DFT results

Experimentally, BiInS3 (Pnma) has a band gap of 1.3 eV (film, 500 nm, optical absorption). When BiInS3 [R3m] is calculated with r2SCAN+D3(BJ), the calculated electronic band gap is 1.49 eV.

When BCaPd3 [Pm-3m] is calculated with HSE, the calculated electronic band gap is 0.00 eV.

When Cu3MgS2Se2 [R3m] is calculated with HSE, the calculated electronic band gap is 0.00 eV.

When C5H4N2O3Se2 [P-1] (P = 3 GPa) is calculated with HSE06+D3, the calculated electronic band gap is 2.80 eV.

We ran HSE on MgSe2Te4Zn5 [P3m1] (ε_[1-100] = +0.75%, uniaxial) and found that its calculated electronic band gap is 1.64 eV.

When Br6InSc [Fm-3m] is calculated with r²SCAN, the calculated electronic band gap is 1.39 eV.

We ran DFT-LDA on MnAu4CuGa2 [P4/mmm] (remark: not the ground state) and found that its calculated electronic band gap is 0.00 eV.

When Co6PdPt3Ni4 [P1] is calculated with HSE, the calculated electronic band gap is 0.00 eV.

We ran HSE06@PBE on C2Ca [P-1] (initial structure: P-1, variant 1) and found that its calculated electronic band gap is 2.71 eV.

We ran r2SCAN+SOC on W2CoPt [Pmmm] and found that its calculated electronic band gap is 0.00 eV.

We ran DFT-LDA on C10H6Cl2N2O4 [P-1] (biaxial ε∥ = -1%, (001) plane) and found that its calculated electronic band gap is 1.25 eV.

When C8H26Al2N4 [P-1] is calculated with HSE06+D3(BJ), the calculated electronic band gap is 4.97 eV.

When CuS2Y [P3m1] is calculated with HSE, the calculated electronic band gap is 2.48 eV.

When Ge2Sb2Se5 [Cm] (ε_[100] = +1%, uniaxial) is calculated with r²SCAN (remark: doubtful: the cells may differ in a second way, such as a distortion that only some of them made, so their differences needn't come from the stated change), the calculated electronic band gap is 0.17 eV.

When C10H10FeN4O10 [P-1] is calculated with mTASK, the calculated electronic band gap is 0.79 eV.

We ran HSE06+D3 on C2Cl4N3P [Cmcm] (-2% uniaxial strain along [001]) and found that its calculated electronic band gap is 4.95 eV.

When BrFO2 [Cc] is calculated with HSE06+D3, the calculated electronic band gap is 4.57 eV.

We ran BEEF-vdW on As2In3NaS2 [P-4m2] and found that its calculated electronic band gap is 0.21 eV.

We ran vdW-DF on Rb2CdSi [Cmcm] and found that its calculated electronic band gap is 0.31 eV.

In the lab, CuCNS (P63mc) shows a band gap of 3.6 eV. When CuCNS [P63mc] is calculated with GW (G0W0@PBE), the calculated electronic band gap is 3.18 eV.

In the lab, CdS (P63mc) shows a band gap of 2.42 eV. When CdS [R3m] is calculated with TASK, the calculated electronic band gap is 2.69 eV.

When Ba4CuF12Ni [C2/m] is calculated with GGA-PBEsol (remark: doubtful), the calculated electronic band gap is 0.00 eV.

We ran DFT-LDA on SeV [P6_3/mmc] (ε_[1-100] = +1.6%, uniaxial) (remark: not the ground state) and found that its calculated electronic band gap is 0.00 eV.

We ran DFT-LDA on AgAuC4P4 [P2/c] and found that its calculated electronic band gap is 1.25 eV.

We ran DD-r2SCANH on C6H14P4O4Te2 [P-1] (+2.4% biaxial strain in the (001) plane, other dimensions held) and found that its calculated electronic band gap is 1.77 eV.

Experiment gives unstrained SrTa2O6 (phase not stated) a band gap of 4.4 eV (powder). When SrTa2O6 [C2/m] (+0.5% biaxial strain in the (100) plane) is calculated with PBE0, the calculated electronic band gap is 6.48 eV.

When BPd3Sc [Pm-3m] is calculated with GGA-PBEsol, the calculated electronic band gap is 0.00 eV.

We ran HSE on pyrochlore Ca2O7Ta2 and found that its calculated electronic band gap is 3.77 eV.

We ran HSE03+SOC on Au5Zn3 [P4/mmm] and found that its calculated electronic band gap is 0.00 eV.

We ran N12-SX on Ni2PtTi [P4/mmm] (biaxial ε∥ = +3%, (001) plane) and found that its calculated electronic band gap is 0.00 eV.

We ran N12 on CoNi2PtSi5 [Imm2] and found that its calculated electronic band gap is 0.00 eV.

When AlGaIn3N5 [R3m] (ε_[11-20] = -0.75%, uniaxial) is calculated with HSE, the calculated electronic band gap is 1.13 eV.